Calculated properties

[Boltzmann equation in r2SCAN] Sr14Sn3As12 (R3): wave-like tunneling fraction of the lattice thermal conductivity at room temperature from the Boltzmann transport equation with r2SCAN = 26.66 %, ratio of maximum to minimum directional lattice thermal conductivity at room temperature from the Boltzmann transport equation with the r2SCAN functional = 1.06, r2SCAN phonon thermal conductivity κph in the direction of poorest heat conduction at room temperature = 0.85 W m-1 K-1, mean phonon Γ/ω at room temperature (r2SCAN BTE) = 2.19 %, Tr(κL)/3 at room temperature from DFT (r2SCAN) and the Boltzmann transport equation = 0.88 W m-1 K-1
[full matrix elements in PBEsol, on HSE06's bands] Cs3AgSe2 (R-3c): μe from full e–ph matrix elements = 43 cm² V⁻¹ s⁻¹
[hybrid DFT (HSE06)] orthorhombic disilver chromate: calculated band gap Eg = 2.93 eV [experimental value: band gap 1.76 eV (orthorhombic, powder, UV-vis diffuse reflectance)]
[DFT (r2SCAN)] Fe5AlSi4 (P4/mmm): K0 = 258 GPa
[DFT (r2SCAN)] MgIn10O16 (R3m): modulus of elasticity in shear = 40 GPa, E-modulus = 111 GPa
[DFT (r2SCAN)] ordered SrGa1.5Al0.5 (P-6m2): r2SCAN electron-phonon resistivity at room temperature in the lowest-resistivity direction, including any SOC correction = 24.18 uOhm cm
[an independent-particle absorption spectrum (r2SCAN, shifted to HSE06's gap)] calcium metagermanate wollastonite, gap: HSE06, wavelength: 589, thickness: 500: calculated absorption onset offset E_onset − Eg = 0.23 eV, RI at 589 nm = 1.71, Δn at 589 nm = 0.046
[r2SCAN+rVV10] GeS (Cmc21), (010) surface: ionization potential (IP) = 5.02 eV [experimental value: GeS (orthorhombic (GeS-type, Pnma)): ionisation energy 5.7 eV (photoemission)]